Calculated properties

Zr-Ti-Pd compound ZrTiPd (P4/nmm, No. 129), -1.6% biaxial strain in the (001) plane
functional: EAM (force field)
remark: doubtful: it relaxed to a cell whose proportions differ from the given one's by over 8%
volume: 19 Å³/atom

Ba2TeO (P4/mmm, No. 123)
functional: r2SCAN
volume: 35 Å³/atom
observed: Ba2TeO (P4/nmm): volume 31.49 Å³/atom (200 K, diffraction)

9R-BaRuO3 (R-3m, No. 166), -3.6% uniaxial strain along [11-20]
functional: PBEsol
volume: 13 Å³/atom
observed: unstrained BaRuO3 (R-3m): volume 13.78 Å³/atom (diffraction)

rock-salt CdS (Fm-3m, No. 225), +3% uniaxial strain along [001]
functional: HSE06
volume: 21 Å³/atom
observed: unstrained CdS (F-43m): volume 24.81 Å³/atom (diffraction)

Cs2AgIrCl6 (cesium silver iridium chloride) (P-3m1, No. 164)
functional: PBEsol
volume: 29 Å³/atom

ordered HgSe0.8Te0.2 (R3m, No. 160)
functional: r²SCAN+D3(BJ)-ATM
volume: 30 Å³/atom

ordered In0.75Al0.25Sb0.25P0.75 (Pmm2, No. 25)
functional: HSE06
volume: 26 Å³/atom

Y-Au compound YAu (P63/mmc, No. 194)
functional: HSE06
volume: 26 Å³/atom
observed: YAu (Pm-3m): volume 22.54 Å³/atom (diffraction)

Cs2CaCd2Te4 (cesium calcium cadmium telluride) (C2/m, No. 12)
functional: r2SCAN
volume: 39 Å³/atom

Ti5Ru (Cmmm), +2% uniaxial strain along [100]
functional: PBEsol
volume: 16 Å³/atom

Ba2AlNbO6 (barium aluminum niobium oxide) (P4/mmm, No. 123)
functional: r2SCAN
volume: 13 Å³/atom

Mg-La-Pt-Al compound MgLaPt2Al2 (P-3m1, No. 164)
functional: PBEsol
volume: 19 Å³/atom

Nb-Rh compound Nb3Rh (Fm-3m, No. 225)
functional: vdW-DF-cx
volume: 17 Å³/atom
observed: Nb3Rh (Pm-3n): volume 16.73 Å³/atom (diffraction)

CaAsPN4 (Cc, No. 9)
functional: PET-MAD-S 1.6 (machine-learned potential)
volume: 13 Å³/atom

Ti-Zn-Sn compound Ti2ZnSn (P4/mmm, No. 123)
functional: HSE06
volume: 17 Å³/atom

YMnFeAl2C (Pmmm, No. 47)
functional: HSE06
remark: doubtful
volume: 15 Å³/atom